DFT results

rhombohedral Ru₅Pt (R32) by DFT (PBEsol) => mass per unit volume 14.28 g/cc, mean distance to the closest neighbouring atom 2.649 Å, length of lattice vector a 4.683 Å, c 12.86 Å, average distance from the Pt site to its 12 nearest neighbors 2.680 Å
wurtzite ZnS (P6₃mc) by DFT (PBEsol) => mass per unit volume 4.220 g/cc, mean distance to the closest neighbouring atom 2.317 Å, length of lattice vector a 3.779 Å, c 6.202 Å, minimum distance from Zn to any other atom 2.317 Å [lab value: density = 4.09 g/cm³ (wurtzite 2H, X-ray density), a = 3.814, c = 6.258 Å (hexagonal)]
tetragonal Ga₂NAs (P-4m2) by DFT (PBEsol) => mass per unit volume 5.779 g/cc, mean distance to the closest neighbouring atom 2.134 Å, length of lattice vector a 3.594 Å, c 5.081 Å, average distance from the Ga site to its 2 nearest neighbors 2.056 Å
tetragonal ZrRuCoSi₂ (I-4m2) by r2SCAN meta-GGA => mass per unit volume 7.062 g/cc, mean distance to the closest neighbouring atom 2.431 Å, length of lattice vector a 3.885 Å, c 9.577 Å, average distance from the Co site to its 4 nearest neighbors 2.292 Å
hexagonal TaMoN₂ (P-6m2) by r2SCAN meta-GGA => mass per unit volume 12.22 g/cc, mean distance to the closest neighbouring atom 2.192 Å, length of lattice vector a 2.879 Å, c 11.55 Å, average distance from the Ta site to its 6 nearest neighbors 2.211 Å
tetragonal AgMo (P4/nmm) by DFT (PBEsol) => mass per unit volume 10.45 g/cc, mean distance to the closest neighbouring atom 2.668 Å, length of lattice vector a 3.246 Å, c 6.152 Å, average distance from the Ag site to its 8 nearest neighbors 2.801 Å
rhombohedral AgInS₂ (R-3m) by DFT (PBEsol) => mass per unit volume 6.215 g/cc, mean distance to the closest neighbouring atom 2.661 Å, length of lattice vector a 3.761 Å, c 18.77 Å, average distance from the Ag site to its 6 nearest neighbors 2.707 Å [lab value: a = 3.76, c = 19.364 Å (diffraction); AgInS2 (chalcopyrite, I-42d): density = 5 g/cm³ (low-temperature form)]
tetragonal CaPd₂P₂ (I4/mmm) by DFT (PBEsol) => mass per unit volume 6.428 g/cc, mean distance to the closest neighbouring atom 2.467 Å, length of lattice vector a 4.113 Å, c 9.615 Å, average distance from the Pd site to its 4 nearest neighbors 2.443 Å [lab value: a = 4.145 Å (ThCr2Si2 type, X-ray powder diffraction)]
zinc-blende CdTe (F-43m) by DFT (PBEsol) => mass per unit volume 5.804 g/cc, mean distance to the closest neighbouring atom 2.815 Å, length of lattice vector a 6.500 Å, minimum distance from Cd to any other atom 2.815 Å [lab value: density = 5.85 g/cm³ (polycrystal, hot-pressed), a = 6.481 Å (cubic)]
orthorhombic NbTi₃N₄ (Cmmm) by DFT (PBEsol) => mass per unit volume 6.317 g/cc, mean distance to the closest neighbouring atom 2.106 Å, length of lattice vector a 6.027 Å, b 8.494 Å, c 3.005 Å, average distance from the Nb site to its 6 nearest neighbors 2.164 Å
trigonal MgBeSe₂ (P3m1) by DFT (PBEsol) => mass per unit volume 3.723 g/cc, mean distance to the closest neighbouring atom 2.312 Å, length of lattice vector a 3.879 Å, c 6.547 Å, average distance from the Be site to its 4 nearest neighbors 2.308 Å
tetragonal Sc₂SN (P4/mmm) by DFT (PBEsol) => mass per unit volume 3.975 g/cc, mean distance to the closest neighbouring atom 2.420 Å, mean separation ⟨d⟩ between sulfur and its 6 closest neighbors 2.422 Å, mean separation ⟨d⟩ between nitrogen and its 6 closest neighbors 2.422 Å
tetragonal BaAg₂S₂ (I4/mmm) by r2SCAN meta-GGA => mass per unit volume 6.101 g/cc, mean distance to the closest neighbouring atom 2.811 Å, length of lattice vector a 4.074 Å, c 13.68 Å, average distance from the Ag site to its 4 nearest neighbors 2.680 Å
antiperovskite Sc₃InC (Pm-3m) by DFT (PBEsol) => mass per unit volume 4.761 g/cc, mean distance to the closest neighbouring atom 2.438 Å, length of lattice vector a 4.502 Å, average distance from the Sc site to its 2 nearest neighbors 2.251 Å [lab value: a = 4.54 Å (powder)]
tetragonal LuAg₂ (I4/mmm) by DFT (PBEsol) => mass per unit volume 11.07 g/cc, mean distance to the closest neighbouring atom 2.946 Å, length of lattice vector a 3.604 Å, c 9.020 Å, average distance from the Lu site to its 10 nearest neighbors 2.974 Å [lab value: a = 3.628, c = 9.113 Å (MoSi2 type)]
L12 YPt3 (Pm-3m), +2% biaxial strain in the (001) plane by DFT (PBEsol) => mass per unit volume 16.41 g/cc, mean distance to the closest neighbouring atom 2.871 Å, smallest first-neighbour distance of platinum 2.871 Å, longest Pt–neighbour distance in the first coordination sphere 2.930 Å, out-of-plane strain ε⊥ for the (001) orientation -2.143 %
Mg4RhAu3 (Im-3m) by DFT (PBEsol) => mass per unit volume 9.960 g/cc, mean distance to the closest neighbouring atom 2.777 Å, length of lattice vector a 6.413 Å, mean separation ⟨d⟩ between rhodium and its 8 closest neighbors 2.777 Å, mean separation ⟨d⟩ between gold and its 8 closest neighbors 2.777 Å
cubic Zr₃NbC₄ (Pm-3m) by DFT (PBEsol) => mass per unit volume 7.023 g/cc, mean distance to the closest neighbouring atom 2.305 Å, length of lattice vector a 4.611 Å, mean separation ⟨d⟩ between zirconium and its 6 closest neighbors 2.305 Å, mean separation ⟨d⟩ between niobium and its 6 closest neighbors 2.305 Å
tetragonal AgSn (I4₁/amd) by DFT (PBEsol) => mass per unit volume 8.992 g/cc, mean distance to the closest neighbouring atom 3.035 Å, length of lattice vector a 4.291 Å, c 9.088 Å, average distance from the Sn site to its 12 nearest neighbors 3.095 Å
cubic Ca₃SiN (Pm-3m) by DFT (PBEsol) => mass per unit volume 2.526 g/cc, mean distance to the closest neighbouring atom 2.568 Å, length of lattice vector a 4.743 Å, average distance from the Si site to its 12 nearest neighbors 3.354 Å
cubic BN, under biaxial strain of +1% in the (001) plane by DFT (PBEsol) => mass per unit volume 3.459 g/cc, mean distance to the closest neighbouring atom 1.570 Å, smallest first-neighbour distance of boron 1.570 Å, longest B–neighbour distance in the first coordination sphere 1.570 Å, out-of-plane strain ε⊥ for the (001) orientation -0.463 % [lab value: unstrained BN (cubic, F-43m): density = 3.48 g/cm³ (theoretical full density)]
Ta3VC2 (P3m1) by DFT (PBEsol) => mass per unit volume 13.24 g/cc, mean distance to the closest neighbouring atom 2.130 Å, length of lattice vector a 3.052 Å, c 9.607 Å, average distance from the V site to its 3 nearest neighbors 2.058 Å
LiAg3 (Pm-3m) by DFT (PBEsol) => mass per unit volume 8.606 g/cc, mean distance to the closest neighbouring atom 2.825 Å, length of lattice vector a 3.995 Å, mean separation ⟨d⟩ between lithium and its 12 closest neighbors 2.825 Å, mean separation ⟨d⟩ between silver and its 12 closest neighbors 2.825 Å
cubic Li₃Sb (Fm-3m), under biaxial strain of +1.6% in the (001) plane by r2SCAN meta-GGA => mass per unit volume 3.343 g/cc, mean distance to the closest neighbouring atom 2.845 Å, smallest first-neighbour distance of antimony 2.845 Å, longest Sb–neighbour distance in the first coordination sphere 2.845 Å, out-of-plane strain ε⊥ for the (001) orientation -1.515 % [lab value: unstrained Li3Sb (β, Fm-3m): density = 3.34 g/cm³ (X-ray density)]
cubic Hf (Fm-3m) by DFT (PBEsol) => mass per unit volume 13.73 g/cc, mean distance to the closest neighbouring atom 3.126 Å, length of lattice vector a 4.420 Å, minimum distance from Hf to any other atom 3.126 Å [lab value: Hf (P63/mmc): density = 13.4 g/cm³ (298 K)]
ZnTe (F-43m) by DFT (PBEsol) => mass per unit volume 5.746 g/cc, mean distance to the closest neighbouring atom 2.626 Å, length of lattice vector a 6.065 Å, average distance from the Te site to its 4 nearest neighbors 2.626 Å [lab value: density = 5.6 g/cm³ (zincblende, 300 K), a = 6.1 Å (bulk)]
galena (PbS), under biaxial strain of +3% in the (001) plane by r2SCAN meta-GGA => mass per unit volume 7.077 g/cc, mean distance to the closest neighbouring atom 2.965 Å, smallest first-neighbour distance of sulfur 2.965 Å, longest S–neighbour distance in the first coordination sphere 3.077 Å, out-of-plane strain ε⊥ for the (001) orientation -0.752 % [lab value: unstrained PbS (Fm-3m): density = 7.597 g/cm³]
AlB2-type ScB₂ by DFT (PBEsol) => mass per unit volume 3.750 g/cc, mean distance to the closest neighbouring atom 2.039 Å, length of lattice vector a 3.126 Å, c 3.484 Å, average distance from the Sc site to its 12 nearest neighbors 2.508 Å [lab value: density = 3.67 g/cm³ (AlB2 type, 298 K), a = 3.15, c = 3.52 Å (diffraction)]
tetragonal Be₂TeSe (P-4m2) by DFT (PBEsol) => mass per unit volume 4.789 g/cc, mean distance to the closest neighbouring atom 2.299 Å, mean separation ⟨d⟩ between tellurium and its 4 closest neighbors 2.396 Å, mean separation ⟨d⟩ between selenium and its 4 closest neighbors 2.267 Å
normal spinel Mg₂SnO₄ by DFT (PBEsol) => mass per unit volume 4.865 g/cc, mean distance to the closest neighbouring atom 2.006 Å, length of lattice vector a 8.580 Å, average distance from the Sn site to its 4 nearest neighbors 1.976 Å [lab value: density = 4.864 g/cm³ (spinel, X-ray density), a = 8.6 Å (H1_1 (spinel type), diffraction)]
KO (P63/mmc) by DFT (PBEsol) => mass per unit volume 2.588 g/cc, mean distance to the closest neighbouring atom 2.127 Å, length of lattice vector a 4.280 Å, c 8.911 Å, average distance from the K site to its 6 nearest neighbors 2.730 Å [lab value: KO (Cmce): density = 2.4 g/cm³]
cubic CdZn (Fd-3m) by r2SCAN meta-GGA => mass per unit volume 7.950 g/cc, mean distance to the closest neighbouring atom 2.889 Å, length of lattice vector a 6.673 Å, average distance from the Cd site to its 8 nearest neighbors 2.889 Å